How well do first-principles methods describe CeC2 (I4/mmm)?

Band gap. Calculations give 0.00 eV with LDA+U, 0.00 eV with HSE06, 0.00 eV with mBEEF, 0.00 eV with PBEsol, 0.00 eV with r²SCAN, 0.00 eV with PBEsol+SOC and 0.00 eV with HISS. Experiment gives 0 eV (CaC2 type, metallic, no gap).

Lattice constant a. Calculations give 3.706 Å with PBEsol. In the lab it is 3.88 Å (CaC2 type), 3.878 Å (tetragonal), 3.87 Å (C11, CaC2 type) and 3.875 Å (5 K, neutron powder diffraction).

Volume. Calculations give 15 Å³/atom with SevenNet-0 (machine-learned potential), 14.13 Å³/atom with HISS, 14.88 Å³/atom with mBEEF, 14.31 Å³/atom with PBEsol, 14.19 Å³/atom with HSE06 and 14.9 Å³/atom with r²SCAN. Measurements give 16.21 Å³/atom (diffraction).

Density. Calculations give 6.348 g/cm³ with PBEsol. In the lab it is 5.47 g/cm³, 5.56 g/cm³ (X-ray density) and 5.586 g/cm³ (CaC2 type).

Lattice constant c. Calculations give 6.252 Å with PBEsol. In the lab it is 6.488 Å (diffraction).